{"compound": "cubic SrF2", "space_group": "Fm-3m, #225", "system": "biaxial ε∥ = +1.5%, (110) plane", "method": "HSE06@PBE", "calculated minimum direct band gap [eV]": 9.050}
{"compound": "Ca2ZnN2", "space_group": "I4/mmm", "system": "at 16 GPa", "method": "HSEsol", "calculated minimum direct band gap [eV]": 2.071, "measured": "Ca2ZnN2 (crystalline Ca2ZnN2, I4/mmm) at ambient pressure: smallest direct gap = 1.9 eV (powder)"}
{"compound": "zinc-blende AlAs", "system": "at 4 gigapascals", "method": "DFT-HSE06", "calculated minimum direct band gap [eV]": 3.249, "measured": "AlAs (F-43m) at ambient pressure: smallest direct gap = 3.0 eV (approximate)"}
{"compound": "MgZnSSe", "space_group": "P3m1, #156", "system": "at 6 gigapascals", "method": "DFT-PBEsol", "calculated minimum direct band gap [eV]": 1.868}
{"compound": "cubic BAs", "space_group": "F-43m", "system": "+3% biaxial strain in the (001) plane", "method": "DFT-PBE", "calculated minimum direct band gap [eV]": 2.768, "measured": "unstrained BAs (zinc blende, F-43m): smallest direct gap = 4.12 eV (300 K, spectroscopic ellipsometry)"}
{"compound": "AlBP2", "space_group": "R3m, #160", "system": "+2% strain along [11-20], no Poisson relaxation", "method": "DFT-HSE06", "calculated minimum direct band gap [eV]": 2.152}
{"compound": "BeZnSe2", "space_group": "R3m, #160", "method": "WC", "calculated minimum direct band gap [eV]": 2.204}
{"compound": "Ca3BN3", "space_group": "P4/mmm, #123", "system": "biaxial ε∥ = -1.2%, (001) plane", "method": "HSE06@PBE", "calculated minimum direct band gap [eV]": 1.631}
{"compound": "wurtzite ZnO", "system": "biaxial ε∥ = +2.4%, (0001) plane", "method": "HSE06@PBE", "calculated minimum direct band gap [eV]": 2.579, "measured": "unstrained ZnO (P63mc): band gap = 3.3 eV (298 K)"}
{"compound": "tetragonal ZrO2", "method": "GW (G0W0 from PBE)", "calculated minimum direct band gap [eV]": 5.680, "measured": "ZrO2 (tetragonal, P42/nmc): smallest direct gap = 5.87 eV (film, nanostructure, 5 nm layers in Al2O3 nanolaminate, Al2O3 absorption subtracted, optical transmission and reflection)"}
{"compound": "2H-SiGe", "system": "biaxial ε∥ = +1.2%, (0001) plane", "method": "DFT-HSE06", "calculated minimum direct band gap [eV]": 0.905}
{"compound": "C", "space_group": "Fd-3m", "system": "+1.6% uniaxial strain along [001]", "method": "PBE0@PBE", "calculated minimum direct band gap [eV]": 7.428, "measured": "unstrained C (diamond, Fd-3m): smallest direct gap = 7.35 eV"}
{"compound": "KTaO3", "space_group": "Pm-3m, #221", "system": "at 20 gigapascals", "method": "HSE06@PBE", "calculated minimum direct band gap [eV]": 4.676, "measured": "KTaO3 (Pm-3m) at ambient pressure: smallest direct gap = 4.35 eV (single crystal, spectroscopic ellipsometry)"}
{"compound": "Y2ScGaN4", "space_group": "R-3m", "method": "DFT-HSE06", "calculated minimum direct band gap [eV]": 2.472}
{"compound": "ZnSiN2", "space_group": "P3m1, #156", "system": "+2% biaxial strain parallel to (10-10), zero out-of-plane strain", "method": "DFT-HSE06", "calculated minimum direct band gap [eV]": 1.784}
{"compound": "pyrite FeS2", "space_group": "Pa-3", "system": "at 5 GPa", "method": "DFT-HSE06", "calculated minimum direct band gap [eV]": 1.816}